Simulation summary

- Bi$_{2}$In (P-3m1, No. 164): r2SCAN+rVV10 E$_{form}$ 0.04 eV/atom
- rhombohedral perovskite AlLaO$_{3}$, (11-20)-oriented surface: r2SCAN E$_{surf}$ 1.51 J/m^2
- GaGeNbO6 (P-421m): Meep, on r2SCAN with the gap of HSE06 wire-grid polarisation extinction ratio for 193 nm light 41.7 dB, pass-axis transmittance of the wire grid at 193 nm 28 %
- GeSb2 (P-3m1): G₀W₀@r2SCAN G0W0 quasiparticle lifetime of electrons 2 eV above the Fermi level 11.3 fs, G0W0 electron inelastic mean free path at 2 eV 17.2 nm, G0W0 electron inelastic mean free path at 5 eV 3.7 nm, G0W0 quasiparticle lifetime of holes 2 eV below the Fermi level 9.6 fs, G0W0 hole inelastic mean free path at 2 eV 11.3 nm
- BrFOTi (Cmcm, No. 63): r2SCAN+rVV10 mass density 3.75 g/cc, energy relative to the most stable decomposition products 7 meV atom⁻¹, cohesive energy (E$_{coh}$) 5.37 eV/atom
- OsTc7N4 (P63/mmc): time-dependent r2SCAN TDDFT principal electron energy-loss peak position 30.4 eV
- NbS (P-6m2, No. 187): r2SCAN current spin polarisation (positive for majority spin) 0.00 %, min. plasma freq. over all directions 5.50 eV, largest principal plasma frequency 7.13 eV, ρλ figure of merit 8.2 10⁻¹⁶ Ω m², resistivity–mean free path product along the most favorable axis 6.3 10⁻¹⁶ Ω m², (ρλ)_max (worst axis) 9.7 10⁻¹⁶ Ω m²
- Y2HfC2 (P-3m1): r2SCAN+D4 E$_{form}$ -0.65 eV/atom
- zinc-blende BN: r2SCAN hydrostatic piezoelectric coefficient d$_{h}$ 0.0 pC/N, maximum shear piezoelectric coefficient 2.1 pC/N, k²_max (thickness-shear mode) 3.1 %
- GaIn$_{2}$Mg$_{5}$ (I4/mcm, No. 140), (411)-oriented surface: r2SCAN work function 3.77 eV
- cubic Laves phase V$_{2}$Zr: PBEsol modulus of rigidity 13 GPa, elastic modulus 38 GPa; vs expt.: Young's modulus = 54.5 GPa (resonant ultrasound spectroscopy)
- CaO$_{2}$ (C2/c, No. 15), gap: G0W0: the Bethe-Salpeter equation (on r2SCAN's bands) BSE binding energy of the lowest singlet exciton 2.540 eV, splitting between the lowest singlet and the lowest bright exciton 1618 meV, energy of the first non-dark singlet exciton relative to the lowest singlet 0.000 meV, total oscillator strength of the first bright excitonic transition 1.29 per nm³, oscillator strength of the first bright exciton along its strongest polarization direction 3.9 per nm³, ΔE$_{ST}$ 1146.5 meV
- Os$_{3}$RuSi$_{4}$ (Im-3m, No. 229), (211)-oriented surface: r2SCAN work function 4.97 eV
- C$_{8}$Cl$_{4}$Mo$_{2}$NO$_{2}$ (Cmmm, No. 65): r2SCAN+rVV10 E$_{form}$ -0.67 eV/atom
- Mo2Si3As3SeS3 (P-6), (10-12) surface: r2SCAN+D4 (remark: may be polar) E$_{surf}$ 0.90 J/m^2
- SbSn$_{2}$Te (R-3m, No. 166): rev-vdW-DF2 E$_{form}$ -0.13 eV/atom
- Th2Zn17 (R-3m), (0001) surface: r2SCAN E$_{surf}$ 1.20 J/m^2
- CoOs$_{3}$Sb$_{4}$Ta$_{3}$Ti (R3m, No. 160): r2SCAN bulk elastic modulus 189 GPa
- double perovskite Bi$_{2}$CrFeO$_{6}$: r2SCAN+U modulus of rigidity 58 GPa, elastic modulus 151 GPa
- LaInTe (P4/nmm): PBEsol modulus of rigidity 24 GPa, elastic modulus 62 GPa
- Be$_{3}$HgTe$_{4}$ (I-42m, No. 121), (110)-oriented surface: r2SCAN E$_{surf}$ 0.32 J/m^2
- inverse trirutile O$_{6}$V$_{2}$W: r2SCAN+U modulus of rigidity 100 GPa, elastic modulus 261 GPa
- H$_{6}$Ru$_{2}$Sr (Pnma, No. 62): HSE06 calculated direct band gap 1.86 eV, mass density 6.24 g/cc
- AlP (P4$_{2}$/mnm, No. 136): r2SCAN attenuation length at a wavelength of 30.4 nm from time-dependent DFT 340.2 nm, attenuation length at a wavelength of 58.4 nm from time-dependent DFT 56.2 nm, R(30.4 nm) from TDDFT 0.15 %, R(58.4 nm) from TDDFT 4.6 %
- Li$_{2}$O$_{3}$Ti (R-3c, No. 167): HSE06 net magnetization 0.00 μB per atom
- AlCaGe (P-62m, No. 189): r2SCAN calculated E$_{gap}$ 0.00 eV
- MoTe$_{2}$ (R3m, No. 160), gap: HSE06, wavelength: 2000, thickness: 500: r2SCAN calculated Kane energy at the minimum direct band gap 1.50 eV
- Zn4Zr3TiN8 (P3m1): r2SCAN bulk elastic modulus 191 GPa
- Be2SiO4 (I-42d), temperature: 300: Boltzmann equation in r2SCAN orientation-averaged phonon thermal conductivity at 300 K from r²SCAN Boltzmann transport calculations 85.16 W/m-K, minimum principal component of κ$_{ph}$(300 K) from the BTE at the r²SCAN level 84.29 W/m-K, ratio of κ$_{L}$ in the most conductive direction to that in the least conductive at 300 K (Boltzmann transport, r²SCAN) 1.02, r2SCAN BTE mode-averaged phonon linewidth normalized by frequency at 300 K 0.31 %, relative coherence contribution to the lattice thermal conductivity at 300 K (BTE, r2SCAN) 0.73 %
- Bi$_{2}$O$_{7}$Y$_{6}$ (P-4m2, No. 115): r2SCAN+rVV10 E$_{form}$ -3.22 eV/atom
- BeLiNi$_{2}$ (Fm-3m, No. 225), (311)-oriented surface, no spin: PBEsol E$_{surf}$ 1.77 J/m^2
- B$_{6}$Si (R-3m, No. 166): PBEsol largest site-resolved magnetic moment 0.08 μB, saturation magnetization 0.09 T, absolute DOS spin polarization at E$_{F}$ 19 %